DFT results

* Ta2Se5 (Pmmn, No. 59), -3% equibiaxial strain in (001), other strain components zero: r2SCAN+D3(BJ) theoretical electronic band gap 0.50 eV
* C6N6O3 (P21, No. 4), +2.25% (001) biaxial strain: r2SCANh theoretical electronic band gap 3.62 eV
* Mg4RhPd2Ag (R-3m, No. 166), +2% (0001) biaxial strain: GGA-PBEsol theoretical electronic band gap 0.00 eV
* Mo2Ni (I4/mcm, No. 140), +0.8% (001) biaxial strain: GGA-PBEsol theoretical electronic band gap 0.00 eV
* Bi3SbSe2Te4 (Pm, No. 6), -2% (010) biaxial strain: r2SCAN+D3(BJ) theoretical electronic band gap 0.27 eV
* C13H10N4Te5 (C2, No. 5), +1.5% (010) biaxial strain: RS-DDH theoretical electronic band gap 2.54 eV
* C6H2Ga2Cl2O4 (P-1, No. 2), uniaxially strained by -0.8% along [100]: HSE06+D3 theoretical electronic band gap 2.57 eV
* In2AlTeSe2 (Cm, No. 8): DFT-LDA theoretical electronic band gap 0.68 eV
* La2Pt2SiGe3 (Amm2), +3% uniaxial strain along [001]: MS2 theoretical electronic band gap 0.00 eV
* CaPdGaGe (R3m, No. 160): vdW-DF2 theoretical electronic band gap 0.00 eV
* MgSn3O4 (P4mm, No. 99): HSE06@PBE theoretical electronic band gap 1.74 eV
* MgScAu (P-62m, No. 189): LDA (VWN) theoretical electronic band gap 0.00 eV
* Cr2S3Se (P3m1): rev-vdW-DF2 theoretical electronic band gap 0.24 eV
* ScBiS3 (R3c, No. 161), +2% (0001) biaxial strain: DFT-LDA theoretical electronic band gap 1.57 eV
* SnPb14Si (R3m): r²SCAN theoretical electronic band gap 0.00 eV
* Sr2SnO4 (P42/ncm), +1% uniaxial strain along [001], other dimensions held: PBEsol0 theoretical electronic band gap 5.15 eV; vs experiment: unstrained Sr2SnO4 (Cmce): optical gap = 4.6 eV (roughly, at an unstated temperature, by optical absorption)
* SnH3Cl (Cmc21, No. 36): rev-vdW-DF2 theoretical electronic band gap 4.37 eV
* Pu2SOF2 (P-4m2, No. 115), P-4m2-ordered, unlike-pair fraction 100%: HSE (remark: doubtful) theoretical electronic band gap 2.66 eV
* CaAgAsS4 (C2, No. 5): HSE (remark: doubtful: the cells may differ in a second way, such as a distortion that only some of them made, so their differences needn't come from the stated change) theoretical electronic band gap 2.04 eV
* β-MoGe2 (I4/mmm): HSE theoretical electronic band gap 0.00 eV; vs experiment: MoGe2 (phase not stated): band gap = 0 eV (metallic, no gap)
* MnAlB (C2/m, No. 12), +1.2% (001) biaxial strain: HISS theoretical electronic band gap 0.96 eV
* SrPdP (P63/mmc, No. 194): vdW-DF-cx theoretical electronic band gap 0.00 eV
* C7H12Cl6N6O6 (C2): r2SCAN+D3(BJ) theoretical electronic band gap 4.41 eV
* ordered In0.5Al0.5P0.5As0.5 (P3m1, No. 156), uniaxially strained by -3% along [1-100]: r²SCAN theoretical electronic band gap 1.02 eV
* SnSbTe3 (R-3, No. 148): rev-vdW-DF2 theoretical electronic band gap 0.00 eV
* LaYO3 (P-6m2, No. 187), +0.8% (0001) biaxial strain: RS-DDH theoretical electronic band gap 4.11 eV
* LaOs2Zn2C (P4/mmm, No. 123): HSE theoretical electronic band gap 0.00 eV
* BiScO3 (Pcca, No. 54): HSE theoretical electronic band gap 3.47 eV
* BaAg2 (P6/mmm, No. 191): GGA-PBEsol theoretical electronic band gap 0.00 eV
* Mn7Pb (Fm-3m, No. 225): LDA (VWN) theoretical electronic band gap 0.00 eV
* MnFeGe (Pmmn), at 2 GPa: rev-vdW-DF2+SOC theoretical electronic band gap 0.00 eV
* Mg2V2O7 (P-1, No. 2), uniaxially strained by +1% along [010]: HISS theoretical electronic band gap 5.39 eV